First-principles data

Within linear response in r2SCAN, HfW7 (space group P4/mmm) is found to have a total EPC strength of 0.20.

Within r2SCAN, monoclinic Ag2CdSnSe3S (space group Cm, no. 8) is found to have a bulk modulus K of 51 GPa.

Within r2SCAN, the (010) facet of orthorhombic dibarium silicate is found to have a γ_surf of 0.81 J m⁻².

Within r2SCAN+rVV10, B-tantalum(V) oxide is found to have a magnetic moment per atom of 0.00 μ_B/atom.

Within r2SCAN+rVV10, CaTi2O4 (space group Cmcm) is found to have a formation energy from the elements of -3.30 eV/atom.

CsGaS2-mC16 (space group C2/c) was studied in AMSET without the carriers' screening of phonons (r2SCAN's bands fitted to HSE06's, with spin-orbit coupling), where its relative contribution of polar optical phonons to electron scattering in the pure crystal at 600 K equals 97 %, its ratio of the maximum n-type power factor along the best axis to the worst-axis power factor at the same carrier concentration (AMSET, 600 K) equals 14.7, its AMSET power factor at 600 K and optimal electron doping along the most favourable axis equals 10.6 μW/(cm K²), its σ (AMSET, n_e = 10¹⁹ cm⁻³, T = 600 K) equals 8 S/cm and its electron drift mobility μ computed using AMSET at a carrier density of 10¹⁹ cm⁻³ and 600 K equals 5 cm²/(V s).

NdNiPt2Si (space group P4mm) was studied in r2SCAN, where its bulk modulus K equals 164 GPa.

Within r2SCAN, quasi-harmonic to first order, cubic Th6Cd23 (space group Fm-3m, no. 225) is found to have a r2SCAN-calculated average linear thermal expansivity at T = 300 K of 18.1 10⁻⁶/K, a thermodynamic Gruneisen parameter γ_th at T = 300 K from the r2SCAN meta-GGA of 2.20 and a thermal pressure coefficient αK_T at 300 K calculated with r²SCAN of 3.80 MPa/K.

Within HSE06, scheelite-type praseodymium(III) arsenate (remark: 4f levels left out) is found to have a theoretical direct band gap of 6.22 eV and a theoretical band-gap energy (incl. SOC) of 6.21 eV.

The (111) surface of MnNi6As (space group Fm-3m) was studied in r2SCAN+rVV10, where its γ_surf equals 2.06 J m⁻².

Within HSE06, tetragonal Li2BaGeS4 (space group I-42m, no. 121) is found to have a total (electronic + ionic) dielectric constant of 8.8.

ZnSeO3 (space group Pnma) was studied in r2SCAN, where its formation energy from the elements equals -1.15 eV/atom. As measured, ZnSeO3 (phase not stated) has a formation enthalpy of -155.9 kcal/mol (298 K).

Cu3GeSe4 (space group I-42m) was studied in r2SCAN, where its λ⟨ω²⟩ (r2SCAN, with any SOC correction) equals 73 meV² and its α²F-weighted log-average phonon energy from r2SCAN, including any correction for SOC equals 12.0 meV.

cubic ordered ZnTe0.125Se0.875 (space group F-43m, no. 216) was studied in MPB, on r2SCAN with the gap of HSE06, where its shortest wavelength with anomalous dispersion in a waveguide equals 817 nm.

double perovskite Sr2AlTaO6 (space group Fm-3m) was studied in r2SCAN, where its atomic volume equals 11.8 Å³ per atom.

Within r2SCAN, orthorhombic La5Pd2Al3 (space group Cmcm, no. 63) is found to have a formation energy from the elements of -0.59 eV/atom.

Within r2SCAN, the (20-25) surface of Mn6Fe7 (space group R-3m) is found to have a γ_surf of 2.21 J m⁻².

Within r2SCAN, rhombohedral Mo6Fe7 (space group R-3m, no. 166) is found to have a formation energy from the elements of 0.13 eV/atom.

The (101) facet of orthorhombic Sc3CoSi2 (space group Pnma, no. 62) was studied in r2SCAN, where its γ_surf equals 1.24 J m⁻².

Within r2SCAN+rVV10, monoclinic AcSeBr (space group P21/c, no. 14) is found to have a κ_lat along the a axis at 300 K from the phonon Boltzmann equation in r2SCAN of 0.71 W/(m K), a lattice thermal conductivity along the b axis at 300 K (BTE, r2SCAN) of 0.88 W/(m K), a κ_ph ∥ c (300 K, BTE, r2SCAN) of 1.26 W/(m K), a r2SCAN BTE mean free path Λ_50 at 50% thermal conductivity accumulation at 300 K of 5.3 nm, an isotope-pure κ_ph at T = 300 K, averaged over directions (BTE, r2SCAN) of 0.97 W/(m K) and a four-phonon contribution to the total scattering rate of heat-carrying phonons at 300 K (BTE, r2SCAN) of 18.0 %.

trigonal Sr9Pb3O2 (space group P-3m1, no. 164) was studied in r2SCAN, where its shear modulus G equals 31 GPa and its E-modulus equals 73 GPa.

orthorhombic CaPtIn2 (space group Cmcm, no. 63) was studied in r2SCAN, where its atomic volume equals 22.6 Å³ per atom.

Within r2SCAN, tetragonal La2Pd2O5 (space group P42/m, no. 84) is found to have an atomic volume of 14.1 Å³ per atom. When it is measured, the volume is 14.05 Å³/atom (diffraction).

rhombohedral Bi2MgSnO6 (space group R3, no. 146) was studied in r2SCAN, where its bulk modulus K equals 93 GPa.

orthorhombic copper(I) tetrathiophosphate (space group Pmn21, no. 31) was studied in r2SCAN, where its density equals 4.24 g/cm3, its decomposition energy ΔE_d (compound minus competing phases) equals -64 meV/atom and its cohesive energy per atom equals 3.73 eV/atom.

pyrochlore-type lanthanum zirconium oxide was studied in r2SCAN, where its density equals 6.01 g/cm3, its decomposition energy ΔE_d (compound minus competing phases) equals -56 meV/atom and its cohesive energy per atom equals 7.35 eV/atom. Measurements on La2Zr2O7 (Fd-3m) find a density of 5940 kg/m³.

cubic ZrRu3B (space group Pm-3m, no. 221) was studied in isotropic Eliashberg theory in r2SCAN, where its isotropic Eliashberg T_c equals 0.0 K.

cubic ZnMnCr4S8 (space group F-43m, no. 216) was studied in r2SCAN, where its shear modulus G equals 41.7 GPa and its E-modulus equals 109 GPa.

LiVO3 (space group R3c) was studied in r2SCAN, where its magnetic moment per atom equals 0.00 μ_B/atom.

Within HSE06, orthorhombic KCuZrS3 (space group Cmcm, no. 63) is found to have a theoretical direct band gap of 1.50 eV. In the lab, it shows a band gap of 1.4 eV (powder, diffuse reflectance).

Within r2SCAN, MgHg2ZnSe4 (space group I-4) is found to have a shear modulus G of 18 GPa and an E-modulus of 48 GPa.

Within HSE06, Cd4ZnO5 (space group R3m) is found to have a theoretical energy gap of 1.10 eV. In experiments on Cd0.8Zn0.2O (alloy, Fm-3m), the optical gap is 2.52 eV (film, Optical gap).